formula	symmetry	system	experimental value	functional	remark	result
InAlP2	P-4m2	-	-	PET-OMat-S+D3(BJ) (machine-learned potential)	-	volume per atom 22.7 Å³ per atom
Hf3C2N	P-3m1	-	-	DFT-PBEsol	-	electronic density of states near the Fermi level (within about 0.2 eV) 0.160 states/eV per atom
I2Br	P1	-	-	r2SCAN+D3(BJ)	-	calculated band gap 1.62 eV
W2S	P4/nmm	-	-	HSE06+D3(BJ)	-	calculated band gap 0.00 eV
W2Mo2Al3Pt	Cmm2	-	-	DFT-PBEsol	-	electronic density of states near the Fermi level (within about 0.2 eV) 0.640 states/eV per atom
barium disilicide	P63/mmc	-	BaSi2 (Pnma): formation enthalpy -36.6 kcal/mol (298 K)	DFT-HSE06	doubtful: it includes the strain energy of another functional's geometry	formation energy per atom -0.38 eV per atom
SbSe2	C2/m	-	-	HSE06+D3(BJ)	-	formation energy per atom -0.21 eV per atom
Al4N3P	Pm	-	-	DFT-HSE06	-	volume per atom 12.4 Å³ per atom
Rh6As3P	Fmm2	-	-	SCAN	doubtful: it includes the strain energy of another functional's geometry	Rh3P2–Rh3As2 mixing energy (P-4m2 endmembers as reference) -1.508 meV per atom
MgZn3Se2Te2	Pm	-	-	DFT-PBEsol	-	frequency of the lowest Γ-point optical mode (negative values denote imaginary frequencies) 41.69 cm-1
PdNi2Ge4	R-3m	+4.5% biaxial strain in the (0001) plane	-	r2SCAN+rVV10	-	volume per atom 16.0 Å³ per atom
HgMg2S2Se	R3m	-	-	DFT-PBEsol	-	electron effective mass m* 0.11 m_0
In4Al2AsPSb4	C2	-	-	DFT-PBEsol	-	formation energy per atom -0.12 eV per atom
In2BNAs2	P3m1	-	-	DFT-PBEsol	without LO-TO splitting	top zone-centre optical mode 961 cm-1
SrCa2As2	P-3m1	-	-	mBEEF	-	formation energy per atom -1.31 eV per atom
NaSbTe2	P4mm	-	NaSbTe2 (alloy, Fm-3m): band gap 0.47 eV	DFT-r2SCAN	-	calculated band gap 0.21 eV